* tetragonal LaOF: HSE06 volume per atom 16 Å3/atom; vs lab value: volume = 16.32 Å³/atom (diffraction)
* BiPoCl (P3m1): HSE06 theoretical minimum direct band gap 1.34 eV
* LuReO₂N₂ (#63): PBE formation enthalpy -1.4 eV/atom
* HfRuSi (#189): r²SCAN ρ_calc 10.98 g/cm3, E_compound − E_competing phases 12 meV per atom, cohesive energy per atom 6.76 eV/atom, density of states at the Fermi energy 0.38 per eV per atom
* Fe₄Rh₅ (#123): r²SCAN net spin moment 2.1 Bohr magnetons per atom
* Cs2Ba(O2)2 (I-42d): HSE06 theoretical band-gap energy 4.1 eV
* BN (#187): r²SCAN+rVV10 formation enthalpy -1.4 eV/atom; vs lab value: BN (hexagonal, P63/mmc): formation enthalpy = -254.4 kJ/mol (298 K)
* Na(HF)₂F·H₂O (#12): HSE06 theoretical band-gap energy 8.0 eV
* LuSc₂Hf₆ (#12): r²SCAN volume per atom 23 Å3/atom
* La2Ti3Si2O13 (P1): r²SCAN ρ_calc 4.77 g/cm3, E_compound − E_competing phases 77 meV per atom, cohesive energy per atom 6.75 eV/atom
* Li₇Bi₂S₂Br₉ (#139): r²SCAN+D4 volume per atom 24 Å3/atom
* BaMgSi (Pnma): HSE06 with spin-orbit coupling Eg,dir − Eg (HSE06+SOC) 0.00 eV, SOC-induced band gap narrowing (HSE06) 0.01 eV
* Na₂Pb₂Ge₂O₇ (#147): r²SCAN ρ_calc 6.01 g/cm3, E_compound − E_competing phases -2 meV per atom, cohesive energy per atom 4.45 eV/atom
* LaZn₃ (#63): PBE K0 58 GPa
* KCrO2 (R-3m): PBE volume per atom 12 Å3/atom; vs lab value: volume = 11.97 Å³/atom (diffraction)
* OsInGa₂ (#136): PBE volume per atom 20 Å3/atom
* NbNCl₂ (#11): HSE06 theoretical band-gap energy 3.0 eV
* FeCrBr₄ (#43): r²SCAN+U+rVV10 spin polarisation of the current along its most favourable direction 0.0 %, largest altermagnetic band splitting 0.00 eV, average altermagnetic spin splitting 0.000 eV, altermagnetic (AM) stabilisation energy ΔE = min(E_non-AM) − min(EAM) -7.0 meV per magnetic atom
* Cs3Au3SbAs (R3m): r²SCAN+rVV10 ρ_calc 7.18 g/cm3, E_compound − E_competing phases 1 meV per atom, cohesive energy per atom 3.03 eV/atom
* K₂C₂O₅ (#1): r²SCAN formation enthalpy -1.7 eV/atom
* NiFe₂F₇ (#5): r²SCAN+U ρ_calc 4.25 g/cm3, E_compound − E_competing phases 73 meV per atom
* KCaBr₃ (#62): r²SCAN+rVV10 ρ_calc 3.27 g/cm3, E_compound − E_competing phases 9 meV per atom, cohesive energy per atom 3.71 eV/atom
* Mn₂As₂O₇ (#5): r²SCAN+U volume per atom 13 Å3/atom; vs lab value: Mn2As2O7 (C2/m): volume = 12.57 Å³/atom (295 K, diffraction)
* Li₂SrGeS₄ (#121): r²SCAN volume per atom 21 Å3/atom; vs lab value: volume = 20.73 Å³/atom (293 K, diffraction)